First-principles data

Task: estimate the CAM-B3LYP result for vacancy-ordered double perovskite cesium hexachloroplumbate(IV) (Fm-3m) (lattice parameters set to Cs2GeCl6 values).
Answer: calculated smallest direct gap 5.535 eV

Q: What does HSE06 hybrid DFT give for BaCaTe2 (P4/mmm) (lattice parameters set to SrCaTe2 values)?
A: The calculated smallest direct gap is 2.057 eV.

Q: What does HSE06 hybrid DFT give for MgCd2Se3 (P3m1)?
A: The calculated smallest direct gap is 1.924 eV.

Task: estimate the DFT (PBEsol) result for ZnCdSSe (Pmm2).
Answer: calculated smallest direct gap 0.884 eV
Experimentally, Cd0.5Zn0.5S0.5Se0.5 (wurtzite, P63mc) has a band gap of 2.45 eV (film, 300 K, optical transmission).